Comparing methods with experiment: lattice constant c

ErPdSn (P-62m). Calculations give 3.86 Å with DFT (PBEsol). Experiment gives 3.94 Å (Fe2P type).

lonsdaleite (C) (P63/mmc). Calculations give 4.181 Å with DFT (PBE), 4.144 Å with DFT (LDA), 4.172 Å with DFT (r2SCAN), 4.183 Å with rev-vdW-DF2, 4.162 Å with DFT (PBEsol) and 4.152 Å with hybrid DFT (HSE06). Experiment gives 4.183 Å (polycrystal, XRD Rietveld refinement) and 4.144 Å (diffraction).

Ag3CuS2 (I41/amd). Calculations give 11.58 Å with hybrid DFT (HSE06), 12.52 Å with DFT (LDA), 11.84 Å with BEEF-vdW, 11.61 Å with PBE0, 12.52 Å with revPBE+D3, 11.65 Å with DFT (PBE), 12.62 Å with revTPSS and 12.27 Å with DFT (PBEsol). Experiment gives 11.756 Å (jalpaite).

Lu3Co11B4 (P6/mmm). Calculations give 9.72 Å with DFT (PBE). Measurements give 9.867 Å (Ce3Co11B4 type, 298 K).